Computed values

According to r²SCAN+rVV10, orthorhombic RbAgTe (rubidium silver telluride) (space group Pmma) has a V/N of 36.1 Å3/atom.

According to r²SCAN, tetragonal AmClF (space group P4/nmm) has a V/N of 19.7 Å3/atom.

According to r²SCAN, orthorhombic Sc-Ir-Ag compound Sc3IrAg2 (space group Cmmm) has a V/N of 18.7 Å3/atom.

At the r²SCAN+U level, K4Mn2O7 (space group C2/m) shows a V/N of 16.8 Å3/atom.

At the r²SCAN level, monoclinic La-Au-In compound La3Au4In7 (space group C2/m) shows a V/N of 24.4 Å3/atom.

At the r²SCAN level, Mg4Ag4Ga3 (space group C2/m) shows a V/N of 17.9 Å3/atom.

At the r²SCAN+U level, orthorhombic Li5FeF8 (lithium iron fluoride) (space group Cmmm) shows a V/N of 9.9 Å3/atom.

According to r²SCAN, monoclinic Ba-In-Sn compound BaIn2Sn3 (space group C2/m) has a V/N of 30.4 Å3/atom.

At the r²SCAN+rVV10 level, monoclinic Na3Ac2NpTe6 (sodium actinium neptunium telluride) (space group C2/m) shows a V/N of 35.2 Å3/atom.

At the r²SCAN level, tetragonal Cu-Au-Ga compound CuAuGa4 (space group P4/mmm) shows a V/N of 17.3 Å3/atom.

According to r²SCAN+rVV10, Cs2CeMg3Cl12 (space group R-3m) has a V/N of 31.6 Å3/atom.

According to r²SCAN, orthorhombic NaNbON (space group Pbcm) has a V/N of 13.6 Å3/atom.

At the r²SCAN level, trigonal RbScCr2O8 (rubidium scandium chromium oxide) (space group P-3m1) shows a V/N of 17.1 Å3/atom.

At the r²SCAN level, tetragonal Y-In-Ga compound Y5InGa2 (space group I4/mcm) shows a V/N of 27.0 Å3/atom.

According to r²SCAN+U, triclinic V2OF5 (space group P1) has a V/N of 12.6 Å3/atom.

At the r²SCAN+rVV10 level, orthorhombic TaCu3Po2Se2 (space group Cmm2) shows a V/N of 24.7 Å3/atom.

According to r²SCAN, orthorhombic Y3MnS6 (yttrium manganese sulfide) (space group Cmc2_1) has a V/N of 22.9 Å3/atom.

According to r²SCAN, orthorhombic Nb-Mo-Mn compound Nb2MoMn (space group Pmma) has a V/N of 16.1 Å3/atom.

At the r²SCAN level, Eu6OsO12 (space group R-3) shows a V/N of 14.3 Å3/atom.

At the r²SCAN level, monoclinic Pd8ZnSe2 (palladium zinc selenide) (space group Cm) shows a V/N of 15.7 Å3/atom.

According to r²SCAN, orthorhombic K5(PO4)F2 (space group Amm2) has a V/N of 17.8 Å3/atom.

According to r²SCAN, tetragonal Ti-Nb-Mo compound TiNb2Mo5 (space group I4/mmm) has a V/N of 16.1 Å3/atom.

At the r²SCAN level, orthorhombic Ca-Au-Sn compound Ca2AuSn (space group Amm2) shows a V/N of 27.1 Å3/atom.

According to r²SCAN, hexagonal V4AlGeC2 (space group P-6m2) has a V/N of 11.8 Å3/atom.

At the r²SCAN+rVV10 level, Ag4ICl8 (space group C2/m) shows a V/N of 26.9 Å3/atom.

At the r²SCAN level, Sr2Ag4SbAs3 (space group P-4m2) shows a V/N of 23.2 Å3/atom.

At the r²SCAN+rVV10 level, monoclinic SrGeI4 (space group C2/m) shows a V/N of 40.5 Å3/atom.

At the r²SCAN+rVV10 level, triclinic C14H21NO3Si (space group P-1) shows a V/N of 9.2 Å3/atom.

Experiment gives Sc11Ir4 (Fm-3m) a volume of 19.83 Å³/atom (diffraction). According to r²SCAN, cubic Sc-Ir compound Sc11Ir4 (space group Fm-3m) has a V/N of 19.8 Å3/atom.

At the r²SCAN+U+rVV10 level, monoclinic Cu2MnBr6 (copper manganese bromide) (space group C2/c) shows a V/N of 25.2 Å3/atom.

At the r²SCAN level, monoclinic Ca-Cu-Sn compound Ca8CuSn2 (space group C2/m) shows a V/N of 31.7 Å3/atom.

According to r²SCAN, monoclinic RaY2Si3O10 (space group P2_1/m) has a V/N of 13.8 Å3/atom.